First-principles data

[r2SCAN+rVV10] Sr2AgZn7 [P-4m2], neutral V(Zn) center: M_tot(with vacancy) − M_tot(pristine) = 0.00 μB
[r2SCAN] TiMn2 [P63/mmc]: rigidity modulus = 93 GPa, elastic modulus (E) = 206 GPa [experiment: Young's modulus 217 GPa (micro-indentation at room temperature)]
[r2SCAN's harmonic phonons, and in part a learned potential's expansion of a structure that it relaxed and DFT didn't] defect chalcopyrite zinc selenogallate: zero-point correction to Eg calculated with r2SCAN phonons = -88 meV, band-gap shift ΔEg at 300 K from the static-lattice value, using r2SCAN phonons = -230 meV, band gap temperature coefficient near 300 K (r2SCAN phonons) = -0.642 meV/K
[r2SCAN+D4] Sb4TeS2(0001) [R-3m]: surface energy = 0.17 J m⁻²